compound  theory  remark  local spin moment on Fe [Bohr magnetons]  lab value
gillespite (BaFeSi4O10)  r2SCAN+D3  D3 may have made this false  3.42  -
barringerite (Fe2P)  OFR2  -  2.22  ordered moment = 2.2 μB (for Fe, the largest, at the site with five P neighbours, by neutron diffraction)